Simulation summary

According to optB88-vdW, Hf2SSe3 (P3m1) (-1.5% equibiaxial strain in (0001)) has a volume of 24.2 Å³ per atom.

At the PBEsol level, Al2Cu (I4/mmm) (+2% uniaxial strain parallel to [100]) shows a volume of 14.4 Å³ per atom. In the lab, unstrained Al2Cu (I4/mcm) shows a volume of 14.96 Å³/atom (diffraction).

At the MACE-MPA-0 (machine-learned potential) level, BaSrRu2O6 (Amm2) (+2% uniaxial strain along [100]) shows a volume of 13.3 Å³ per atom.

According to LDA, HfZr2TiO8 (Pm) (+0.5% uniaxial strain parallel to [001]) has a volume of 19.4 Å³ per atom.

At the bond-order (force field) level, Cd2SeTe (Cm) (+1% equibiaxial strain in (001)) shows a volume of 31.0 Å³ per atom.

At the LDA level, Pt2GeSi (Pmc21) (-0.75% uniaxial strain parallel to [010]) shows a volume of 15.2 Å³ per atom.

At the rSCAN level, tetragonal SrC2 (I4/mmm) shows a volume of 19.0 Å³ per atom. Measurements on it find a volume of 19.09 Å³/atom (diffraction).

According to PET-MAD-S 1.6 (machine-learned potential), Bi2TiCrO8 (I-4) has a volume of 12.8 Å³ per atom.

At the PET-OMat-S (machine-learned potential) level, NiCuAl2 (P2/m) (-0.5% biaxial strain in the (001) plane) shows a volume of 12.9 Å³ per atom.

At the PBE level, BaPbZr2O6 (Amm2) shows a volume of 15.1 Å³ per atom.

At the r2SCAN level, vacancy-ordered double perovskite Cs2HfI6 shows a volume of 45.7 Å³ per atom. Experimentally, it has a volume of 43.46 Å³/atom (diffraction).

At the r2SCAN level, WMo2 (C2/m) shows a volume of 15.7 Å³ per atom.

At the rVV10 level, AlBNSb (P-6m2) (remark: doubtful: it relaxed to a cell whose proportions differ from the given one's by over 8%) shows a volume of 18.2 Å³ per atom.

At the PBE+D3(BJ) level, BiSb5Te9 (Cm) (-1.2% equibiaxial strain in (001)) shows a volume of 31.5 Å³ per atom.

According to AM05, K2BaGeO4 (I-4) (pressurized to 12 GPa) has a volume of 15.7 Å³ per atom.

At the PET-MAD-S 1.6 (machine-learned potential) level, Ba2Ag2PBi (P-6m2) (-0.75% equibiaxial strain in (11-20)) shows a volume of 29.4 Å³ per atom.

At the PBEsol level, NiAgCu2 (P-3m1) shows a volume of 12.6 Å³ per atom.

At the MACE-MPA-0 (machine-learned potential) level, PdAu5Al6 (C2/m) shows a volume of 17.0 Å³ per atom.

According to r2SCAN+D4, Hg6S2Se3Te (P3m1) has a volume of 29.1 Å³ per atom.

At the SevenNet-l3i5 (machine-learned potential) level, ScGaO3 (Cm) shows a volume of 11.6 Å³ per atom.

At the rigid-ion Morse (force field) level, Ba3ZrTi2O9 (P-3m1) shows a volume of 13.4 Å³ per atom.

At the PBEsol level, Ti2CO2 (I-4m2) (pressurized to 3 GPa) shows a volume of 11.9 Å³ per atom.

At the PBE level, Ni2CuSn (P3m1) (-4.5% biaxial strain in the (0001) plane) shows a volume of 12.9 Å³ per atom. Experimentally, unstrained Ni2CuSn (Fm-3m) has a volume of 13.05 Å³/atom (diffraction).

According to PBE, CsH2SbO4 (P21) has a volume of 18.6 Å³ per atom.

According to LDA, MnBN2 (P-6m2) has a volume of 12.1 Å³ per atom.

At the PBE level, CaNiIn4 (Cmcm) shows a volume of 23.1 Å³ per atom. In the lab, CaNiIn4 (Cmcm) shows a volume of 22.13 Å³/atom (diffraction).

According to rVV10, Ge2Ga2Te5 (P-3m1) has a volume of 28.5 Å³ per atom.

At the PBE level, YRu3SnSi (P-6m2) (+2.4% equibiaxial strain in (0001)) shows a volume of 18.6 Å³ per atom.

At the PET-MAD-S 1.6+D3(BJ) (machine-learned potential) level, W4S5Se3 (Cm) (+1% uniaxial strain along [001]) shows a volume of 19.1 Å³ per atom.

According to PBEsol, YFe3 (R-3m) (+1% equibiaxial strain in (0001)) has a volume of 14.4 Å³ per atom.

At the PBE level, CoPdPt (I4mm) shows a volume of 14.1 Å³ per atom.

According to PET-OMat-S (machine-learned potential), Mn2AuAl (Pmmm) (-1.5% equibiaxial strain in (001)) has a volume of 14.6 Å³ per atom.